First-principles data

Crystal  Space group  Case  Functional  Remark  Volume [Å³/atom]  experiment
C6Si3Ti2V  P3m1, no. 156  -2% uniaxial strain parallel to [11-20]  r2SCAN meta-GGA  -  11.3  -
NbNiSi3  Cmmm, no. 65  -0.8% uniaxial strain parallel to [001]  DFT (PBEsol)  -  14.0  -
famatinite Cu3S4Sb  I-42m, no. 121  -  r2SCAN meta-GGA  -  19.4  volume = 19.49 Å³/atom (diffraction)
6H-zinc(II) sulfide  -  +2% (10-10) biaxial strain  r2SCAN meta-GGA  -  20.0  unstrained ZnS (8-layer polytype, P63mc): volume = 19.71 Å³/atom (diffraction)
AgF5Mg2  Cmcm, no. 63  -1% (001) biaxial strain  SevenNet-l3i5 (machine-learned potential)  -  12.9  -
Mg4TiAg5  P4/mmm  -  TM  -  17.5  -
AlCo2Rh2Ti2Zn  P-4m2, no. 115  -  DFT (PBEsol)  -  12.8  -
Co2Ir3Al4  Pmmm  spins parallel  DFT-LDA  -  15.8  -
BaO8SrTe2  P-3m1, no. 164  -  HSE06 hybrid DFT  -  20.7  -
CaPb2Te3  Immm, no. 71  -1% uniaxial strain parallel to [010]  PET-OMat-S (machine-learned potential)  -  34.4  -
Ge4Si3  C2/m, no. 12  at 2 GPa  PET-OMat-S (machine-learned potential)  -  21.6  -
rock-salt RbF  Fm-3m  -1% uniaxial strain along [001]  DFT (PBEsol)  -  21.9  unstrained RbF (Fm-3m): volume = 22.43 Å³/atom (diffraction)
CoGa8La2  P4/mmm, no. 123  -  MACE-MPA-0 (machine-learned potential)  -  20.2  -
Ir2MnPr2  C2/m, no. 12  -  DFT (PBEsol)  -  19.7  -
CsScS2  P63/mmc  at 1 GPa  r2SCAN+SOC  -  25.4  -
ε-plutonium  -  -  DFT (PBEsol)  not the ground state; doubtful  24.7  Pu (P21/m): volume = 20.03 Å³/atom (diffraction)